Computed values

[SCAN] orthorhombic tridymite (SiO2) in C2221, (110) surface, 4.4 Å film: calculated smallest direct gap = 6.088 eV; vs lab value: bulk SiO2 (P42/mnm): optical gap 8.75 eV (single crystal, 290 K, optical absorption threshold)
[PBE] MoSe3TeW in P3m1, trigonal, V_{Se}[0] (site 6 of 6), pure-element reservoirs, 36-atom supercell (remark: doubtful: it includes the strain energy of another functional's geometry): ΔEf = 3.09 eV
[PBEsol] Cd3HgTe4 in R3m, rhombohedral, Sb_{Te} (site 4 of 4), substitution level 1/16: lattice parameter a = 4.581 angstrom, lattice constant c = 45.16 angstrom, average distance from the dopant site to its 4 nearest neighbors = 2.732 angstrom, relative change in volume per atom = -0.332 %
[r2SCAN] Al4As2PSb in P-42m, tetragonal, Se_{P}, substitution level 1/4: substitution energy = 0.60 eV
[PBEsol] kotoite (B2Mg3O6), Ca_{Mg} (site 2 of 2), substitution level 1/12: substitution energy = -0.15 eV
[PW91] Nb2WCrN2 in P4mm: DOS near EF (about ±0.4 eV) = 0.353 states/eV per atom
[r2SCAN] cubic perovskite H3KMg, V_{Mg}[0], pure-element reservoirs, 40-atom supercell (remark: doubtful: it includes the strain energy of another functional's geometry): ΔEf = 6.15 eV
[PBE] HgZnO2 in P3m1, (11-20) surface, 3.4 Å film: mean nearest-neighbour (NN) spacing = 1.894 angstrom, film thickness (nucleus to nucleus) = 1.615 angstrom, minimum interatomic distance = 1.841 angstrom
[PBE] Al3Cu in C2/m, monoclinic, Sn_{Al} (next to 8 Al and 4 Cu), substitution level 1/27 (remark: doubtful: it includes the strain energy of another functional's geometry): substitution energy = 0.79 eV
[PBEsol+D3] AlSb(110), slab thickness = 6.5 Å (remark: doubtful: it includes the strain energy of another functional's geometry): surface energy σ = 0.77 J/m²
[PET-OMAD-S (machine-learned potential)] C5NTi6(010) in C2/m, monoclinic, slab thickness = 9.0 Å: surface energy σ = 4.01 J/m²
[HSE06@PBE] CdTe3Zn2(11-20) in P3m1, trigonal, slab thickness = 8.9 Å: IP = 5.75 eV